Calculated properties

compound & space group & system & measured & method & remark & highest optical phonon frequency at Γ [cm-1] \\
\hline
cubic CuNiAl$_{2}$ & Fm$\bar{3}$m, No. 225 & - & - & DFT-LDA & without LO-TO splitting & 325 \\
trigonal BaPb$_{2}$As$_{2}$ & P$\bar{3}$m1, No. 164 & - & - & PET-OMAD-S (machine-learned potential) & without LO-TO splitting & 141 \\
cubic AuNi$_{2}$Si & Fm$\bar{3}$m, No. 225 & - & - & SevenNet-0 (machine-learned potential) & without LO-TO splitting & 198 \\
cubic ZrC & - & at 6 GPa & ZrC (Fm-3m) at ambient pressure: zone-centre TO phonon 13 THz, or 434 cm⁻¹ (zone-centre optical mode, TO and LO not distinguished) & GGA-PBEsol & without LO-TO splitting & 463 \\
L10 NiCu & P4/mmm & - & - & EAM (force field) & without LO-TO splitting & 302 \\
trigonal HfTi$_{2}$C$_{2}$N & P$\bar{3}$m1, No. 164 & - & - & PET-OMat-S (machine-learned potential) & without LO-TO splitting & 664 \\
TaNbC2 & P-6m2 & - & - & r²SCAN & without LO-TO splitting & 673 \\
B1 HfC & - & - & - & GGA-PBEsol & without LO-TO splitting & 451 \\
hcp Mg & P63/mmc & - & highest zone-centre phonon 7.23 THz (hcp, 290 K, Γ3+ mode, from force-constant fit to measured phonon data) & PET-OMAD-S (machine-learned potential) & without LO-TO splitting & 251 \\
rhombohedral B$_{2}$PSb & R3m, No. 160 & +3% biaxial strain in the (0001) plane, other dimensions held & - & rev-vdW-DF2 & without LO-TO splitting & 718 \\
palladinite (PdO) & - & - & highest zone-centre phonon 651 cm⁻¹ (B1g, highest of Raman-active modes only, Raman scattering) & r²SCAN & without LO-TO splitting & 607 \\
tetragonal Au$_{2}$CuAl & I$\bar{4}$m2, No. 119 & - & - & EAM (force field) & doubtful: it relaxed to a cell whose proportions differ from the given one's by over 8%; without LO-TO splitting & 242 \\
Nb4Al2CN & P-3m1 & - & - & GGA-PBEsol & without LO-TO splitting & 660 \\
tetragonal BaMg$_{2}$Si$_{2}$ & I4/mmm, No. 139 & - & - & PET-OMAD-S (machine-learned potential) & without LO-TO splitting & 367 \\
tetragonal AlPO$_{4}$ & I$\bar{4}$, No. 82 & at 8 GPa & - & GGA-PBEsol & without LO-TO splitting & 1067 \\
tetragonal ordered Hf$_{0.5}$Zr$_{0.5}$C & P4/mmm, No. 123 & - & - & MACE-MPA-0 (machine-learned potential) & without LO-TO splitting & 575 \\
hexagonal Na3Sb & P63/mmc & -2% biaxial strain in the (0001) plane & - & GGA-PBEsol & without LO-TO splitting & 203 \\
trigonal TiSiC$_{2}$ & P3m1, No. 156 & - & - & GGA-PBEsol & without LO-TO splitting & 722 \\
tetragonal YScAl$_{2}$N$_{4}$ & P4mm, No. 99 & - & - & GGA-PBEsol & without LO-TO splitting & 802 \\
2H-ZnS & - & +2.25% biaxial strain in the (0001) plane & unstrained ZnS (F-43m): highest zone-centre phonon 276.9 cm⁻¹ (inelastic neutron scattering at room temperature) & PET-OMat-S (machine-learned potential) & without LO-TO splitting & 319 \\
3C-SiC & F$\bar{4}$3m, No. 216 & at 4 GPa & SiC (3C (zinc blende), F-43m) at ambient pressure: highest zone-centre phonon 797.5 cm⁻¹ (292 K, FTIR reflectance) & PET-OMAD-S (machine-learned potential) & without LO-TO splitting & 797 \\
tetragonal ordered Mg$_{0.5}$Zn$_{0.5}$O & P4/mmm, No. 123 & - & - & GGA-PBEsol & without LO-TO splitting & 499 \\
B4 ZnO & - & +2% uniaxial strain along [0001] & unstrained ZnO (P63mc): highest zone-centre phonon 551.7 cm⁻¹ (single crystal, 10 K, inelastic neutron scattering) & GGA-PBEsol & without LO-TO splitting & 529 \\
trigonal BV$_{2}$ & P$\bar{3}$m1, No. 164 & - & - & GGA-PBEsol & without LO-TO splitting & 669 \\